First-principles data

wurtzite gallium(III) antimonide (space group P6_3mc), pressure: 2 GPa by HSE -> calculated band gap 0.8 eV; vs experimental value: GaSb (P63mc): band gap 0.84 eV (nanostructure, monochromated valence EELS onset)
S (space group R-3) by r2SCAN+D3(BJ) -> calculated smallest direct gap 2.294 eV
InGaAs2 (space group Aem2), -0.5% uniaxial strain along [001] by revPBE -> energy relative to the unstrained cell 0.112 meV/atom, uniaxial stress, positive in tension -0.237 GPa
FeSc3Y3Sb2 (space group Amm2) by r²SCAN -> longest distance from Fe to its first shell of neighbours 2.903 Å
GaCu2ScO4 (space group P312) by PW91 -> calculated band gap 1.6 eV
Sn3GePb3 (space group Cm) by LDA+SOC -> density of states within about 0.4 eV of the Fermi level 0.185 states/eV per atom
Cd2PI (space group R3m), under biaxial strain of -0.75% in the (0001) plane by PBE+D3(BJ) -> calculated smallest direct gap 0.226 eV
TaFe2 (space group Fd-3m) by LDA -> density of states within about 0.2 eV of the Fermi level 1.355 states/eV per atom, spin polarisation near the Fermi level 0.62 %, largest spin moment on one atom 0.691 μB
W2Ta3C5 (space group R-3m), under biaxial strain of +1.5% in the (0001) plane by GGA-PBEsol -> volume 11 Å³/atom
Sn2AuNi (space group P-3m1) by GGA-PBEsol -> density of states within about 0.2 eV of the Fermi level 0.448 states/eV per atom, mean Fermi velocity 7.376 10⁵ m/s
VMoSeTe3, sheet by LDA (remark: doubtful) -> energy of formation -0.3 eV/atom
Sn3HfO8 (space group P2/m), under biaxial strain of -1.2% in the (001) plane by PET-MAD-S 1.6 (machine-learned potential) -> volume 12 Å³/atom